DFT results

1. trigonal Ta3TiC2Sn2 in #156: DFT-PBEsol electronic density of states near the Fermi level (within about 0.2 eV) 0.490 states/eV per atom, shear modulus (VRH average) 74.73 GPa, E_VRH 193.1 GPa, elastic modulus C11 234.3 GPa, elastic modulus C12 56.58 GPa, elastic modulus C13 161.7 GPa
2. Co2Ni, (001) film, about 10 Å thick ({100} on the underlying cubic axes), with Ru for the outermost Co: DFT-HSE06 (remark: doubtful) electronic density of states near the Fermi level (within about 0.2 eV) 0.228 states/eV per atom, spin polarization near EF -27.23 %
3. hexagonal Mg-Rh-Cu-In compound Mg3RhCu2In3(10-10) surface in #189, 13.1 Å thick film: HISS (remark: doubtful) electronic density of states near the Fermi level (within about 0.2 eV) 0.379 states/eV per atom
4. cubic WSTe(001) surface in #216, 10.2 Å thick film: DFT-r2SCAN electronic density of states near the Fermi level (within about 0.2 eV) 0.549 states/eV per atom
5. tetragonal Y5AuTe4 (yttrium gold telluride) in #87, (001) face, 6.1 Å thick film: DFT-r2SCAN (remark: doubtful) electronic density of states near the Fermi level (within about 0.2 eV) 0.617 states/eV per atom
6. tetragonal Ti2NbCN2 in #139: DFT (LDA) electronic density of states near the Fermi level (within about 0.2 eV) 0.351 states/eV per atom
7. TaRhSi in Pnma, (100) surface, 9.5 Å film: DFT-r2SCAN electronic density of states near the Fermi level (within about 0.2 eV) 0.355 states/eV per atom
8. tetragonal Rh-Pt-Zn compound Rh4Pt5Zn(110) surface in #123, 5.8 Å thick film: r2SCAN+SOC electronic density of states near the Fermi level (within about 0.2 eV) 1.370 states/eV per atom
9. tetragonal La-Pd-Sn compound LaPd4Sn2(100) surface in #136, 8.0 Å thick film: DFT-PBEsol electronic density of states near the Fermi level (within about 0.2 eV) 0.515 states/eV per atom
10. monoclinic Sc6Sb3AsSe2(010) surface in #12, 5.9 Å thick film: r2SCAN+D3(BJ) electronic density of states near the Fermi level (within about 0.2 eV) 0.563 states/eV per atom
11. tetragonal CaZn2AlSi (calcium zinc aluminum silicide) in #119, (100) face, 8.0 Å thick film: rev-vdW-DF2 (remark: doubtful) electronic density of states near the Fermi level (within about 0.2 eV) 0.373 states/eV per atom
12. tetragonal U3Si (triuranium silicide) in #140, (101) face, 4.8 Å thick film: DFT-r2SCAN electronic density of states near the Fermi level (within about 0.2 eV) 2.237 states/eV per atom
13. tetragonal UGeTe in #139: DFT (LDA) electronic density of states near the Fermi level (within about 0.2 eV) 2.308 states/eV per atom, spin polarization near EF 77.75 %, maximum local spin moment 1.575 μB; vs experimental value: ordered moment = 1.5 μB (for U, 4 K, neutron powder diffraction)
14. Mg4La2PtAg in Amm2, (010) surface, 8.8 Å film: DFT-r2SCAN electronic density of states near the Fermi level (within about 0.2 eV) 0.677 states/eV per atom
15. hexagonal Sc-Rh-In-Sn compound Sc3RhIn3Sn2(10-10) surface in #189, 6.3 Å thick film: DFT-r2SCAN electronic density of states near the Fermi level (within about 0.2 eV) 0.704 states/eV per atom
16. Ti6AuAs2 in P-62m, (10-10) surface, 6.1 Å film: DFT-r2SCAN electronic density of states near the Fermi level (within about 0.2 eV) 1.504 states/eV per atom
17. orthorhombic V-Mo compound VMo2 in #63: OFR2 electronic density of states near the Fermi level (within about 0.2 eV) 0.540 states/eV per atom
18. orthorhombic Pd8Zn2As (palladium zinc arsenide) in #71, (001) face, 19.7 Å thick film: DFT-HSE06 electronic density of states near the Fermi level (within about 0.2 eV) 0.267 states/eV per atom
19. hexagonal ScAgGe (scandium silver germanide) in #187, (11-20) face, 10.8 Å thick film: DFT-PBEsol electronic density of states near the Fermi level (within about 0.2 eV) 0.637 states/eV per atom
20. orthorhombic Ti2ZnO (titanium zinc oxide) in #63, (001) face, 8.2 Å thick film: DFT (LDA) electronic density of states near the Fermi level (within about 0.2 eV) 0.719 states/eV per atom
21. rhombohedral CsPtF6 (cesium platinum fluoride) in #166: DFT-r2SCAN electronic density of states near the Fermi level (within about 0.2 eV) 1.693 states/eV per atom
22. monoclinic RuO2 (ruthenium(IV) oxide) in #12: vdW-DF-C09 electronic density of states near the Fermi level (within about 0.2 eV) 0.559 states/eV per atom
23. rhombohedral Co-Pd compound Co4Pd(11-20) surface in #166, 8.9 Å thick film: DFT-r2SCAN electronic density of states near the Fermi level (within about 0.2 eV) 0.800 states/eV per atom, spin polarization near EF -66.44 %, maximum local spin moment 2.143 μB
24. hexagonal NiNbP2 (nickel niobium phosphide) in #194, (11-20) face, 8.4 Å thick film: DFT-PBEsol electronic density of states near the Fermi level (within about 0.2 eV) 0.456 states/eV per atom
25. tetragonal Ru-Ni-Ga compound RuNi4Ga5(110) surface in #123, 4.2 Å thick film: r2SCAN+rVV10 electronic density of states near the Fermi level (within about 0.2 eV) 0.679 states/eV per atom
26. tetragonal TaRu2Ge (tantalum ruthenium germanide) in #139, (100) face, 4.1 Å thick film: r2SCAN+SOC electronic density of states near the Fermi level (within about 0.2 eV) 0.821 states/eV per atom
27. tetragonal Hf-Mo-Ga compound HfMo2Ga2 in #127: vdW-DF3-opt1 electronic density of states near the Fermi level (within about 0.2 eV) 0.402 states/eV per atom
28. Y-Sc-Rh compound Y2ScRh3, slab model of the (010) surface, parent-cubic {110} orientation, thickness of about 14 Å, with replacement of the outermost rhodium by cobalt: DFT-r2SCAN (remark: doubtful) electronic density of states near the Fermi level (within about 0.2 eV) 0.664 states/eV per atom
29. tetragonal Nb-V-Au compound Nb2VAu2(001) surface in #139, 15.2 Å thick film: mBEEF electronic density of states near the Fermi level (within about 0.2 eV) 0.778 states/eV per atom
30. rhombohedral Ca-La-Ir compound CaLa2Ir(11-20) surface in #166, 8.3 Å thick film: DFT-r2SCAN electronic density of states near the Fermi level (within about 0.2 eV) 1.040 states/eV per atom
31. rhombohedral LiRuO3 (lithium ruthenium oxide) in #167: DFT-PBEsol electronic density of states near the Fermi level (within about 0.2 eV) 0.566 states/eV per atom, shear modulus (VRH average) 87.69 GPa, E_VRH 226.4 GPa, elastic modulus C11 333.8 GPa, elastic modulus C12 120.5 GPa, elastic modulus C13 125.7 GPa
32. tetragonal Ta-W-Ru compound Ta5W4Ru(110) surface in #123, 6.8 Å thick film: DFT-r2SCAN electronic density of states near the Fermi level (within about 0.2 eV) 0.966 states/eV per atom